## ScS (space group P63/mmc)
BEEF-vdW results
remark: doubtful: it includes the strain energy of another functional's geometry
formation enthalpy: -1.92 eV per atom
experimental value: ScS (Fm-3m): formation enthalpy -413 kJ/mol (powder, 298 K, mass-loss Knudsen effusion)